Ce2SiS5 (P21/c): theory against experiment

### Volume
| source | value | notes |
|---|---|---|
| DFT (r2SCAN) | 23.01 Å³/atom | calculated |
| expt. | 22.72 Å³/atom | diffraction |

### Band gap
| source | value | notes |
|---|---|---|
| hybrid DFT (HSE06) | 3.20 eV | calculated |
| DFT (r2SCAN) | 0.49 eV | calculated |
| expt. | 2.34 eV | monoclinic |

### Density
| source | value | notes |
|---|---|---|
| DFT (r2SCAN) | 4.23 g/cm³ | calculated |
| expt. | 4.28 g/cm³ | monoclinic, X-ray density |